Within DFT (PBEsol), Ir3Sn4 [Pnma, #62] is found to have an atomic volume of 19 A^3/atom.
Within r2SCAN+rVV10, ordered In2Se0.5S2.5 [P3m1, #156] is found to have an atomic volume of 25 A^3/atom.
Within DFT (r2SCAN), TlNi2Se2 [I4/mmm, #139] is found to have an atomic volume of 20 A^3/atom. In the lab, it shows a volume of 20.04 Å³/atom (diffraction).
Ta4N5 [I4/m, #87] was studied in DFT (LDA), where its atomic volume equals 11 A^3/atom.
LaNi4Pt [F-43m] was studied in DFT (r2SCAN), where its atomic volume equals 14 A^3/atom.
Within hybrid DFT (HSE06), Ca6Sn2NF [Fm-3m, #225] is found to have an atomic volume of 24 A^3/atom.
Pb8Ti7GeO24 [Pm-3m, #221] was studied in hybrid DFT (HSE06), where its atomic volume equals 12 A^3/atom.
Within r2SCAN+rVV10, KBaVS4 [Pnma, #62] is found to have an atomic volume of 26 A^3/atom.